Simulation summary

WC predicts that Ba2ZrPbO6 (P4/mmm) has a formation energy per atom of -2.67 eV atom⁻¹.

HSE06@PBE predicts that Li2SnN2 (No. 164) (uniaxial [0001] strain of +1%) has a calculated direct band gap of 3.290 eV.

HSE06@PBE predicts that beta-Ga2O3 (C2/m) has a calculated band gap of 3.65 eV. As measured, it has a band gap of 4.85 eV (300 K).

DFT (PBEsol) gives Sc2Ga2AlN5 (No. 160) (keeping the Sc2In2AlN5 lattice) a directionally averaged hole effective mass (harmonic mean) of 0.634 m_e.

DFT (PBEsol) predicts that B2 NiMn (Pm-3m) (remark: doubtful) has an average vF of 3.276 10⁵ m/s.

r2SCAN+rVV10 predicts that TiMo3S4Se4 (No. 25) (ε_biax = +1% in the (010) plane) has a maximum distance from Mo to its first-shell neighbors of 2.535 Å and an ε⊥ (normal to the (010) plane) of -0.462 %.

r2SCAN meta-GGA gives In3Al5N8 (No. 156) an electron band mass of 0.25 m_e.

PET-OMat-S (machine-learned potential) predicts that AuCuSn2 (No. 164) has a formation energy per atom of -0.13 eV atom⁻¹.

r2SCAN meta-GGA predicts that RbZnCrF6 (Imma) has a highest spin moment of any atom of 2.870 μ_B.

SevenNet-l3i5+D3(BJ) (machine-learned potential) gives LaBiAl2O6 (No. 123) a lowest zone-centre optic mode frequency (negative when imaginary) of -122.4 cm⁻¹.

WC gives tin(IV) oxide (SnO2) (No. 180) (remark: doubtful: it includes the strain energy of another functional's geometry) an energy relative to the Fd-3m phase of -44.81 meV per atom.

PW91 predicts that WTi2VO8 (No. 12) has a magnetic moment per atom of 0.22 μB per atom.

PBE+U predicts that Co2InAlO5 (P63/mmc) has a formation energy per atom of -2.08 eV atom⁻¹.

r2SCAN meta-GGA gives RhCoCuNi (No. 25) (ordering with Pmm2 symmetry, 50% of pairs unlike) a magnetic moment per atom of 0.96 μB per atom.

PET-OMAD-S (machine-learned potential) predicts that Sn2Cd2Se3Te (No. 47) (ε_biax = +1.5% in the (001) plane) has a strain-induced change in total energy of 3.181 meV per atom and a half-trace of the in-plane stress tensor (compression negative) of 1.324 GPa.

MACE-MPA-0 (machine-learned potential) predicts that Sn2Si3C4Ge (No. 160) has a lowest zone-centre optic mode frequency (negative when imaginary) of 58.66 cm⁻¹.

DFT (PBEsol) predicts that NiW2 (No. 225) has a formation energy per atom of 0.81 eV atom⁻¹.

PET-OMAD-S (machine-learned potential) predicts that SiGe (No. 156) has a V/N of 21.2 Å^3/atom.

SevenNet-l3i5 (machine-learned potential) predicts that PbTiO2Se (P4mm) has a formation energy per atom of -1.78 eV atom⁻¹.

DFT (PBE) gives Zr4TaNbMo2N8 (No. 42) a mean density of states in a window of roughly ±0.4 eV centred on EF of 0.335 states/eV per atom.

DFT (PBEsol) predicts that magnesium gallium sulfide (MgGa2S4) (No. 66) has a directionally averaged hole effective mass (harmonic mean) of 0.602 m_e.

PET-OMAD-S+D3(BJ) (machine-learned potential) gives Hg3Zn2SeTe4 (No. 160) (ε_biax = -0.5% in the (0001) plane) a V/N of 29.4 Å^3/atom.

DFT-LDA gives a two-dimensional crystal of Mo3S4Se2 (biaxially strained in plane by +1%) (remark: doubtful) an electron affinity χ of 4.59 eV.

r2SCAN meta-GGA predicts that YScAlN3 (No. 38) (at 8 GPa) has a V/N of 11.5 Å^3/atom.

DFT-LDA predicts that calcium iridate (CaIrO3) (No. 63) (ε_biax = +1% in the (001) plane) has a mean density of states in a window of roughly ±0.2 eV centred on EF of 0.738 states/eV per atom and a highest spin moment of any atom of 0.001 μ_B.

DFT (PBE) gives Pr2NiB10 (No. 55) a cell parameter a of 5.648 Å, a unit-cell parameter b of 11.26 Å and a c lattice constant of 4.208 Å.

r2SCAN meta-GGA gives L12 ScIn3 a speed of sound (longitudinal, polycrystalline) of 3.711 km s⁻¹, a transverse wave speed cT in a polycrystalline solid of 1.885 km s⁻¹ and a Debye characteristic temperature from elastic data of 222.3 K.

r2SCAN meta-GGA gives MoSi2-type Au2Al a mean density of states in a window of roughly ±0.2 eV centred on EF of 0.226 states/eV per atom and an average vF of 12.27 10⁵ m/s.

rSCAN predicts that Ti3Nb3Al2C4 (P-3m1) (+2% biaxial strain in the (0001) plane) has a V/N of 13.5 Å^3/atom.

PET-OMat-S (machine-learned potential) predicts that RuFe3Si4 (R3) has a lowest zone-centre optic mode frequency (negative when imaginary) of 182.3 cm⁻¹.

PET-OMat-S (machine-learned potential) gives α-strontium disilicide a V/N of 23.5 Å^3/atom. In experiments on it, the volume is 23.04 Å³/atom (diffraction).

DFT (PBE) gives VFe6Co5 (No. 65) (remark: doubtful) a V/N of 11.7 Å^3/atom.